{"formula": "hexagonal Ba5Ru2O9Cl2", "sg": "P63/mmc", "xc": "r2SCAN+rVV10", "largest atomic moment [μB]": 1.41, "magnetisation [T]": 0.00, "lead of parallel spins over the best other order [meV per magnetic atom]": -27}
{"formula": "Cr3Au2Si6", "sg": "Immm", "case": "(001) surface, no spin", "xc": "r2SCAN meta-GGA", "surface energy [J/m²]": 1.05}
{"formula": "orthorhombic LaNi2Zn3 (101)", "sg": "Pnma", "xc": "RPBE", "adsorption energy of whole N2 in RPBE [eV]": -0.33}
{"formula": "CaCoSi2", "sg": "Pbcm", "case": "(110) surface, no spin", "xc": "r2SCAN meta-GGA", "work function [eV]": 2.66}
{"formula": "orthorhombic LaLu(BO3)2", "sg": "Pmc21", "xc": "r2SCAN meta-GGA", "bulk modulus [GPa]": 144}
{"formula": "Y4Mg4ON2Se5BrF", "sg": "P-1", "xc": "r2SCAN+rVV10", "density [g/cm³]": 4.78, "cohesive energy [eV/atom]": 5.12}
{"formula": "rhombohedral CoTi4(PO4)6", "sg": "R-3", "case": "Va_O^0", "xc": "r2SCAN+U", "change of the net moment by a vacancy [μB]": 0.00}
{"formula": "cubic NdEuNi4", "sg": "F-43m", "xc": "r2SCAN meta-GGA", "formation energy [eV per atom]": -0.21}
{"formula": "Ca3N2", "sg": "C2/m", "observed": "Ca3N2 (α, anti-bixbyite, Ia-3): band gap = 1.55 eV", "xc": "r2SCAN meta-GGA", "theoretical band gap [eV]": 0.62}
{"formula": "orthorhombic lead(II) oxide", "sg": "Imma", "observed": "PbO (phase not stated): formation enthalpy = -217.32 kJ/mol (298.15 K)", "xc": "HSE06 hybrid DFT", "formation energy [eV per atom]": -1.01}
{"formula": "AgMgInSe3", "sg": "Cm", "xc": "DD-RSH-CAM with spin-orbit coupling", "theoretical band gap [eV]": 1.75}
{"formula": "Li2HfWO6", "sg": "R3", "xc": "r2SCAN+U", "density [g/cm³]": 7.39, "energy above competing phases [meV/atom]": 34}
{"formula": "tetragonal Sr10Ca2Ga4Al10O32Te", "sg": "I-4", "xc": "r2SCAN meta-GGA", "shear modulus [GPa]": 50, "Young's modulus [GPa]": 127}
{"formula": "PbBi15Mg8Te32", "sg": "Cm", "xc": "r2SCAN+rVV10", "shear modulus [GPa]": 18, "Young's modulus [GPa]": 46}
{"formula": "tetragonal Hf4VTe4 (110)", "sg": "I4/m", "xc": "r2SCAN meta-GGA", "adsorption energy of whole NH3 in r2SCAN [eV]": -1.06}
{"formula": "cubic ThCo", "sg": "Pm-3m", "observed": "ThCo (Cmcm): volume = 21.16 Å³/atom (diffraction)", "xc": "r2SCAN meta-GGA", "volume [Å³ per atom]": 21.9}
{"formula": "hexagonal LiPa3O8", "sg": "P-62c", "xc": "r2SCAN meta-GGA", "volume [Å³ per atom]": 14.9}
{"formula": "Rb2NiTeO6", "sg": "P-3m1", "xc": "r2SCAN+U", "mean surface energy of the equilibrium shape [J/m²]": 0.31, "share of the equilibrium shape on its main form of face [%]": 86, "flatness of the equilibrium shape": 1, "elongation of the equilibrium shape": 4.92, "formation energy of a 5 nm particle [eV per atom]": -1.280}
{"formula": "MgCdAlSi2N5", "sg": "P1", "xc": "HSE06 hybrid DFT", "volume [Å³ per atom]": 11.0}
{"formula": "tetragonal Zr3O4S2", "sg": "I4/mmm", "xc": "HSE06 hybrid DFT", "theoretical band gap [eV]": 2.44}
{"formula": "rhombohedral Li3Ca3Nd3Mg17Zn3", "sg": "R3m", "xc": "r2SCAN meta-GGA", "remark": "4f moments left out; the magnetic order is undecided", "net magnetic moment [μB per atom]": 0.01}
{"formula": "monoclinic KPdVO4", "sg": "C2/m", "xc": "r2SCAN+rVV10", "shear modulus [GPa]": 15, "Young's modulus [GPa]": 40}
{"formula": "rhombohedral La2OS (10-14)", "sg": "R-3m", "xc": "r2SCAN meta-GGA", "surface energy [J/m²]": 0.77}
{"formula": "Er3SiSe2", "sg": "Immm", "xc": "r2SCAN meta-GGA", "density [g/cm³]": 8.11, "states at Fermi level [per eV per atom]": 0.26}
{"formula": "rhombohedral BaSi(BO3)2", "sg": "R-3c", "xc": "HSE06 hybrid DFT", "theoretical least direct gap [eV]": 6.78}
{"formula": "cubic TaRhGe", "sg": "F-43m", "case": "H_i", "xc": "r2SCAN meta-GGA", "change of the cell's net moment with one H atom added [μB]": 0.00}
{"formula": "monoclinic Cs2Hg2I4Br2·H2O", "sg": "Pc", "xc": "r2SCAN+rVV10", "density [g/cm³]": 5.20, "energy above competing phases [meV/atom]": 1, "cohesive energy [eV/atom]": 2.51}
{"formula": "monoclinic AgGa15O16F16", "sg": "P2", "xc": "r2SCAN+rVV10", "density [g/cm³]": 5.55, "energy above competing phases [meV/atom]": 30, "cohesive energy [eV/atom]": 4.59}
{"formula": "cubic monocalcium aluminate (100)", "sg": "Fd-3m", "xc": "r2SCAN meta-GGA", "ionization potential [eV]": 5.41}
{"formula": "rhombohedral Li2MgNi3O8", "sg": "R-3m", "xc": "r2SCAN meta-GGA", "bulk modulus [GPa]": 120}
{"formula": "triclinic KNiH9C2O10", "sg": "P-1", "xc": "r2SCAN+U", "shear modulus [GPa]": 19, "Young's modulus [GPa]": 49}
{"formula": "triclinic CsRbZn8Sb2Te6O32", "sg": "P-1", "xc": "HSE06 hybrid DFT", "theoretical band gap [eV]": 2.59}